Formula; Symmetry; Case; Functional; Volume [Å³/atom]; expt.
trigonal Al19Y20B18; P-3m1, No. 164; -; r²SCAN; 16.9; -
trigonal GdAgTe2; P3m1, No. 156; -; r²SCAN; 32.3; -
triclinic LiSb5S8; P-1, No. 2; -; r²SCAN+rVV10; 24.2; -
rhombohedral AcRbS2; R-3m, No. 166; -; r²SCAN+rVV10; 32.5; -
LiMg2In; F-43m; no spin; r²SCAN; 20.7; -
rhombohedral PdP2Br6; R-3, No. 148; -; rev-vdW-DF2; 28.7; -
rhombohedral SrLi4P2; R-3m, No. 166; -; r²SCAN+rVV10; 17.6; -
monoclinic Sn2Sr3N2; P2_1/m, No. 11; -; r²SCAN; 25.1; -
Cs2NaRhF6; P63mc; -; r²SCAN+rVV10; 16.9; -
orthorhombic BaCl2; -; -; r²SCAN; 29.6; volume = 29.24 Å³/atom (diffraction)
BaSrNiCu; P63mc; -; r²SCAN; 32.0; -
tetragonal Ga2FeTe4; I-4, No. 82; -; r²SCAN+rVV10; 30.1; -